Simulation summary

Task: estimate the r2SCAN+U result for YCrNbO6 [Pmn21].
Answer: average volume per atom 11.4 Å³ per atom

Q: What does r2SCAN meta-GGA give for the niobium vanadium nitride Nb4VN6 [P-6c2]?
A: The average volume per atom is 10.8 Å³ per atom.

Q: What does r2SCAN meta-GGA give for WFeSi2 [P4/nmm]?
A: The average volume per atom is 13.0 Å³ per atom.

Q: What does r2SCAN meta-GGA give for L10 CoPt [P4/mmm]?
A: The average volume per atom is 13.3 Å³ per atom.
Experiment gives it a volume of 13.34 Å³/atom (diffraction).

Task: estimate the r2SCAN meta-GGA result for BaCo2SnN2 [P21/c].
Answer: average volume per atom 18.1 Å³ per atom

Task: estimate the r2SCAN meta-GGA result for the manganese aluminum tin germanide Mn4AlSnGe [P3m1].
Answer: average volume per atom 16.0 Å³ per atom

Q: What does r2SCAN meta-GGA give for the osmium niobium oxide OsNbO4 [Pc]?
A: The average volume per atom is 11.2 Å³ per atom.

Task: estimate the r2SCAN meta-GGA result for CuAlSi2N4 [I-4].
Answer: average volume per atom 9.8 Å³ per atom

Task: estimate the r2SCAN meta-GGA result for the Mg-Co-Zn compound MgCo3Zn2 [P6/mmm].
Answer: average volume per atom 13.2 Å³ per atom

Q: What does r2SCAN meta-GGA give for Ta2Cr4SiC4P [Pmma]?
A: The average volume per atom is 11.2 Å³ per atom.

Q: What does r2SCAN meta-GGA give for the Ti-Co-Cu-Al compound Ti2Co3CuAl2 [Pn-3m]?
A: The average volume per atom is 12.6 Å³ per atom.

Task: estimate the r2SCAN+rVV10 result for Zn3InBi3 [C222].
Answer: average volume per atom 29.3 Å³ per atom

Task: estimate the r2SCAN meta-GGA result for the zinc ruthenium oxide ZnRu2O5 [Imm2].
Answer: average volume per atom 10.7 Å³ per atom

Task: estimate the r2SCAN meta-GGA result for the lithium protactinium uranium oxide LiPaUO6 [C2/c].
Answer: average volume per atom 12.3 Å³ per atom

Task: estimate the r2SCAN meta-GGA result for Li5CaF7 [Cmcm].
Answer: average volume per atom 9.2 Å³ per atom

Q: What does r2SCAN meta-GGA give for ReRu3Si4 [R3]?
A: The average volume per atom is 13.2 Å³ per atom.

Task: estimate the r2SCAN meta-GGA result for the vanadium cobalt nickel silicide V3CoNi2Si3 [Pnma].
Answer: average volume per atom 12.1 Å³ per atom

Q: What does r2SCAN+U give for the manganese iron fluoride MnFe2F8 [Cmmm]?
A: The average volume per atom is 13.5 Å³ per atom.

Task: estimate the r2SCAN meta-GGA result for MgAl2O4 [C2/m].
Answer: average volume per atom 12.4 Å³ per atom
In the lab, MgAl2O4 (Fd-3m) shows a volume of 9.45 Å³/atom (diffraction).

Task: estimate the r2SCAN+U+rVV10 result for FeNbO2F4 [P21].
Answer: average volume per atom 13.2 Å³ per atom

Task: estimate the r2SCAN+rVV10 result for CdOI2 [P-1].
Answer: average volume per atom 27.9 Å³ per atom

Q: What does r2SCAN meta-GGA give for CuSc2O4 [P21/c]?
A: The average volume per atom is 11.1 Å³ per atom.

Task: estimate the r2SCAN meta-GGA result for the palladium bismuth selenide Pd6BiSe2 [I4mm].
Answer: average volume per atom 18.5 Å³ per atom

Task: estimate the r2SCAN meta-GGA result for the scandium iridium boride Sc6Ir2B [Immm].
Answer: average volume per atom 18.8 Å³ per atom